Crystal  Space group  Case  Theory  Remark  Result  experiment
Al5Cu2Zr  I4/mmm, No. 139  H_i  r²SCAN  -  binding energy Eb of one inserted H atom -0.98 eV; volume change on inserting one H atom 3.7 Å^3; M_tot(host cell + one H atom) − M_tot(host cell) 0.00 μ_B  -
ordered Bi2Se1.5S1.5  Pmc21, No. 26  -  r²SCAN  -  ε∞ (r2SCAN) 13.60  -
pyrochlore O7Pr2Zr2  -  -  HSE  4f levels left out  computed min. direct gap 5.39 eV  -
TcZn4Zr5  P4/mmm, No. 123  -  r²SCAN  -  cell volume per atom 18.3 Å^3/atom  -
Ag2O3Te  P21/c, No. 14  -  r²SCAN  -  cell volume per atom 15.3 Å^3/atom  volume = 15.13 Å³/atom (diffraction)
GeSc4Te4  C2/m, No. 12  -  r²SCAN  -  shear modulus μ 34 GPa; E 83 GPa  -
N3Zr4  C2/m, No. 12  -  the RPA on formation and cohesion (on r2SCAN's orbitals)  from hcp Zr  ACFDT-RPA formation energy -1.63 eV/atom  -
O40SnSr24Ti7  I-4m2, No. 119  -  r2SCANh  -  cell volume per atom 15.2 Å^3/atom  -